| compound | symmetry | case | method | computed bandgap [eV] | experimental value |
|---|---|---|---|---|---|
| Ba2Cd2P2O | I4/mmm | - | HSE06 | 0.35 | - |
| trigonal In₄NSb₃ | P3m1, no. 156 | - | HSE12+SOC | 0.00 | - |
| ScAlN2 | R-3m | at 12 GPa | DD-r2SCANH | 1.90 | - |
| BaHAt | P4/nmm | - | optB88-vdW | 2.82 | - |
| trigonal MgCd₂Se₃ | P3̄m1, no. 164 | - | LMBJ | 1.29 | - |
| Ti2Pt2GeSi | R3m | - | HSE06 | 1.66 | - |
| tetragonal AlAs | P4₂/mnm, no. 136 | - | M11 | 6.12 | AlAs (F-43m): band gap 2.16 eV |
| wurtzite Si₀.₅Ge₀.₅ | - | +1.2% shear strain between [11-20] and [0001] | WC | 0.34 | Si0.5Ge0.5 (alloy, amorphous): optical gap 1.45 eV (film, hydrogenated a-Si,Ge:H, about 50 at.% Ge, glow discharge, Tauc plot) |